formula, symmetry, theory, result, lab value
NH4Na2I3, Imm2, r2SCAN, density 3.14 g/cm^3; energy above the convex hull of competing phases 28 meV atom⁻¹; cohesive energy 2.86 eV per atom, -
trigonal Sc2Br3Cl3, "P31m, #157", HSE06, calculated minimum direct band gap 4.59 eV, -
CsSrAs, P4/nmm, HSE06, calculated energy band gap 1.72 eV, -
rhombohedral Cu2HfBr6, "R-3, #148", HSE06, calculated minimum direct band gap 3.31 eV, -
tetragonal Zr3Fe8In, "P-4m2, #115", r2SCAN, r.m.s. velocity on the Fermi surface 2.51 10⁵ m/s; ω_p²(majority spin) − ω_p²(minority spin) 1.6 eV², -
orthorhombic BaNb2O4, "Pbcm, #57", HSE06, calculated energy band gap 1.46 eV, -
rhombohedral potassium metaniobate, "R3m, #160", r2SCAN, ε_∞ 4.87; min. optical phonon freq. (Γ point) 185 1/cm; maximum zone-center phonon frequency with LO-TO splitting 819 1/cm; mean wavenumber of the polar vibrational modes 247 1/cm, "KNbO3 (Amm2): electronic permittivity 4.5 (single crystal, at 1060 nm, square of refractive index at 1.06 um)"
hexagonal Ti6BeTe2, "P-62m, #189", r2SCAN, electron-phonon resistivity at 300 K 138.4 uOhm cm, -
orthorhombic YIn2, "Cmmm, #65", r2SCAN, volume per atom 25.4 Å³ per atom, -
BaGe7P12, R-3, r2SCAN, total magnetic moment per atom 0.00 μ_B/atom, -
TlIF, C2/m, HSE06, calculated energy band gap 2.60 eV, -
LiAuSn, P63/mmc, r2SCAN, volume per atom 19.4 Å³ per atom, volume 19.01 Å³/atom (diffraction)